DFT results

crystal, symmetry, system, functional, remark, result, measured
triclinic Cd21 S1 Se22, P-1, -, DFT-HSE06, -, theoretical energy band gap 1.0 eV, -
monoclinic N5 Si4, C2/m, compare: mixture, PBEsol against the same mixture relaxed again, -, PBEsol decomposition energy ΔE_decomp (compound minus competing-phase mixture) 74 meV/atom, -
Be4Ga3Ge2As3Te4, P2221, (021) surface, r2SCAN+rVV10, -, surface formation energy 0.8 J/m^2, -
triclinic Al1 In2 Li3 S10 Zn4, P1, substitutional P on the S site (P_S), "r2SCAN+rVV10, against HSE06's band edges", -, "EC − ED 2.64 eV; EA − EV of the dopant 0.68 eV; deepest defect transition level, from the nearer of the VBM and CBM 0.68 eV", -
Pt3Sn, P-6m2, (10-11) surface, DFT-r2SCAN, -, surface formation energy 1.4 J/m^2, -
LaY7O12, C2/c, -, DFT-r2SCAN, -, compression modulus 145 GPa, -
monoclinic Cu7 O32 Pb1 W8, C2, -, DFT-HSE06, the magnetic order is undecided, site magnetic moment (max.) 0.78 μB; saturation magnetization 0.02 T; energy advantage of parallel spin alignment over the best alternative arrangement -3 meV per magnetic atom, -
tetragonal Cu3 Na1 Se8 Sn2 Zn2, P-4, -, r2SCAN+rVV10, -, net magnetic moment μ 0.0 Bohr magnetons per atom, -
tetragonal Ag1 Ba1 Li1 S4 Sn1, I-4, -, DFT-r2SCAN, -, net magnetic moment μ 0.0 Bohr magnetons per atom, -
orthorhombic Er2 Rh1 Si3, Fddd, (112) slab, DFT-r2SCAN, -, surface formation energy 1.4 J/m^2, -
hexagonal Ca1 Mg3 O4, P6₃/mmc, -, DFT-r2SCAN, -, shear elastic modulus 106 GPa; tensile modulus 258 GPa, -
tetragonal Al2 Cu1 N4 P1, I-42m, (102) slab, DFT-r2SCAN, -, surface formation energy 2.4 J/m^2, -
monoclinic La2 O6 Ti1 V1, P2₁/c, -, DFT-r2SCAN, -, ρ_calc 6.39 g/cm³; signed distance to the hull of all other phases (positive above) -39 meV/atom; atomisation energy per atom 6.88 eV atom⁻¹, -
monoclinic Pt1 Se4, P2₁/c, -, rev-vdW-DF2, -, net magnetic moment μ 0.0 Bohr magnetons per atom, -
rhombohedral Bi3 C4 Ga2 Ti8, R3m, -, DFT-r2SCAN, -, E_f -0.7 eV atom⁻¹, -
tetragonal Ca1 Ga4, I4/mmm, (101) slab, DFT-r2SCAN, -, surface formation energy 0.7 J/m^2, -
monoclinic As4 Cu4 S3 Se1 Si4, Pm, -, DFT-HSE06, -, E_f -0.4 eV atom⁻¹, -
orthorhombic Al1 Fe1 Si1, Fdd2, -, DFT-r2SCAN, -, compression modulus 176 GPa, -
triclinic Ba23 Cu1 O30 Sr6, P1, -, PBE0, -, ρ_calc 5.81 g/cm³; signed distance to the hull of all other phases (positive above) 43 meV/atom, -
triclinic Ga3 In1 S5, P1, -, r2SCAN+rVV10, -, net magnetic moment μ 0.0 Bohr magnetons per atom, -
distorted 1T-niobium ditelluride, -, -, r2SCAN+rVV10, -, atomic volume 27 Å3/atom, volume 26.20 Å³/atom (diffraction)
rhombohedral Zr₆C₃Bi₂H₄, R-3m, -, DFT-r2SCAN, -, theoretical energy band gap 0.0 eV, -
trigonal Cd1 Ga35 N36, P3m1, -, DFT-r2SCAN, the magnetic order is undecided, site magnetic moment (max.) 0.15 μB; saturation magnetization 0.01 T; spin polarization ratio at the Fermi energy (absolute value) 69 %, -
Zn3Ga10As4Te12, P-43n, -, DFT-HSE06, -, theoretical energy band gap 1.2 eV, -
tetragonal Ge16 La16 Re1 Ti15, I-42m, -, DFT-r2SCAN, the magnetic order is undecided, net magnetic moment μ 0.0 Bohr magnetons per atom, -
tetragonal O1 Sc2 Y2, P4/mmm, -, r2SCAN+rVV10, -, shear elastic modulus 48 GPa; tensile modulus 117 GPa, -
GaReO5, P212121, -, DFT-r2SCAN, -, ρ_calc 4.82 g/cm³; signed distance to the hull of all other phases (positive above) 99 meV/atom; atomisation energy per atom 5.24 eV atom⁻¹, -
double perovskite strontium yttrium ruthenate, -, -, DFT-HSE06, -, theoretical minimum direct band gap 2.56 eV, -
trigonal Ca4 Li4 S5 Si2, P-3m1, (01-13) slab, DFT-r2SCAN, -, surface formation energy 0.6 J/m^2, -
monoclinic Cu3 In1 O6 Sn1 Zn1, C2, -, HSEsol, -, E_f -1.2 eV atom⁻¹, -
LuScPd2, Fm-3m, -, DFT-r2SCAN, -, ρ_calc 9.49 g/cm³; signed distance to the hull of all other phases (positive above) 13 meV/atom; atomisation energy per atom 5.05 eV atom⁻¹; density of states at the Fermi energy 0.57 per eV per atom, -
tetragonal Nb3 Ni17 Sb2 Ta2 Tl1, P4/mmm, -, DFT-r2SCAN, -, shear elastic modulus 52 GPa; tensile modulus 135 GPa, -